Calculated properties

[GGA-PBEsol] rhombohedral Ba2RhNi [R3m], (11-20) slab, 8.5 Å film: work function φ = 2.5 eV
[GGA-PBEsol] trigonal NbGeC2 [P3m1]: DOS within ~0.4 eV of EF = 0.330 states/eV per atom
[r²SCAN] tetragonal Ni2Al3 [I4/mmm]: DOS within ~0.4 eV of EF = 0.255 states/eV per atom
[LDA] tetragonal Ca5Ge3H [I4/mcm], neutral Va(Ge) defect (9-fold site), 36-atom cell, from the pure elements (remark: doubtful: it includes the strain energy of another functional's geometry): energy of formation = 1.4 eV
[rSCAN] monoclinic SnHfSi2O7 [C2] (remark: doubtful: it includes the strain energy of another functional's geometry): formation energy from the elements = -2.9 eV atom⁻¹
[r²SCAN] monoclinic Ba3Ga2GeSi [C2/c]: formation energy from the elements = -0.6 eV atom⁻¹
[r²SCAN] monoclinic Fe2IrRh6 [C2/m], (001) slab, 6.4 Å film: mean nearest-neighbor separation = 2.625 Å, film thickness (nucleus to nucleus) = 4.400 Å, shortest nearest-neighbor distance = 2.597 Å
[HISS] hexagonal BaPd2Ga [P6_3/mmc], (10-10) slab, 7.6 Å film: computed energy band gap = 0.0 eV
[HSE] CoPd2 [I4/mmm], (001) surface, 11.1 Å film: work function φ = 4.7 eV
[HSE] tetragonal CaIrAl3Ga3 [P4mm] (remark: doubtful: it includes the strain energy of another functional's geometry): ΔE_mix vs. P4/mmm CaIrGa6 and P4/mmm CaIrAl6 = -24.34 meV atom⁻¹
[r²SCAN] hexagonal Ti4GaSn [P-6m2], (11-20) slab, 4.6 Å film: mean nearest-neighbor separation = 2.731 Å, film thickness (nucleus to nucleus) = 3.174 Å, shortest nearest-neighbor distance = 2.694 Å
[AM05] rhombohedral Mn22AuC6 [R3m] (remark: doubtful): DOS within ~0.4 eV of EF = 1.067 states/eV per atom, spin polarization near the Fermi level = 3.59 %, highest spin magnetic moment among all atomic sites = 2.034 μB
[HSE] InGaZnO4 [R3m]: computed largest energy gap near the Fermi level = 3.008 eV, computed HOMO-LUMO energy gap ΔEHL = 3.008 eV; vs measured: InGaZnO4 (R-3m): band gap 3.27 eV (powder, optical gap)
[r²SCAN] hexagonal titanium [P6/mmm], Bi(Ti) defect (11-fold site), 1 in 36: ΔE_sub = 0.3 eV
[OFR2] orthorhombic VFeIrPt [Pmmm] (remark: doubtful): DOS within ~0.4 eV of EF = 0.661 states/eV per atom, spin polarization near the Fermi level = -49.65 %, highest spin magnetic moment among all atomic sites = 2.722 μB
[r²SCAN+SOC] rhombohedral Sc2Zr3Zn2 [R3m], (11-20) slab, 7.2 Å film: work function φ = 3.8 eV
[HSE03] trigonal MgRh3In2 [P-3m1], (10-10) slab, 15.5 Å film (remark: doubtful: it includes the strain energy of another functional's geometry): γ_surf = 1.9 J m-2
[SevenNet-0 (machine-learned potential)] triclinic Ba3MgAg3 [P-1], neutral Va(Mg) defect, 28-atom cell, from the pure elements: energy of formation = 0.5 eV
[r²SCAN] Cr3Si-type triniobium aluminide, Cr(Nb) defect, 1 in 24: a-axis length = 5.175 Å, average distance from the dopant site to its 14 nearest neighbors = 3.010 Å, volume change per atom = -0.442 %
[GGA-PBEsol] In2Ga3Al2Sb7 [Imm2], neutral Al-on-Sb antisite (site 5 of 7), 28-atom cell (remark: doubtful): total spin magnetic moment of the cell = 0.156 μB, highest spin magnetic moment among all atomic sites = 0.024 μB
[LDA] ZrAu2Al2 [P4/nmm]: DOS within ~0.2 eV of EF = 0.462 states/eV per atom
[r²SCAN+D3(BJ)] monoclinic BiInTe3 [P2_1/m], two-dimensional (2D) nanosheet, 2 layers: computed energy band gap = 0.6 eV
[r²SCAN] tetragonal WVO4 [P-42_1m]: formation energy from the elements = -2.4 eV atom⁻¹
[SG4] orthorhombic Pb3CdSeTe3 [Pmmm], Ga(Cd) defect, 1 in 4: computed HOMO-LUMO energy gap ΔEHL = 0.000 eV
[GGA-PBEsol] orthorhombic TaMoIr3Co3 [Amm2]: DOS within ~0.4 eV of EF = 0.755 states/eV per atom
[HSE] hexagonal dilithium peroxide [P-6m2], (11-20) slab, 4.7 Å film: computed energy band gap = 3.4 eV; vs measured: bulk LiO (P63/mmc): optical gap 3.0 eV (powder, 295 K, UV/Vis diffuse reflectance)
[WC] monoclinic TaNbO5 [P2/m], neutral Nb(i) defect, 28-atom cell, from the pure elements (remark: doubtful: it includes the strain energy of another functional's geometry): energy of formation = 0.3 eV
[rev-vdW-DF2] orthorhombic LaRhSn2 [Cmcm], (001) slab, 4.6 Å film (remark: doubtful: it includes the strain energy of another functional's geometry): γ_surf = 0.9 J m-2
[r²SCAN] In2S [P31m], (10-10) surface, 11.4 Å film: EA = 4.1 eV
[HSE] monoclinic Cd5ZnS5Te [Cm]: computed largest energy gap near the Fermi level = 1.400 eV, computed HOMO-LUMO energy gap ΔEHL = 1.400 eV
[r²SCAN] tetragonal Pd2Ni [I4/mmm], neutral H(i) defect, 27-atom cell: maximum host-atom displacement = 0.034 Å
[vdW-DF] orthorhombic SrLaTi2O6 [Pmn2_1], neutral La(Sr) defect, 40-atom cell, from the pure elements (remark: doubtful: it includes the strain energy of another functional's geometry): energy of formation = 0.1 eV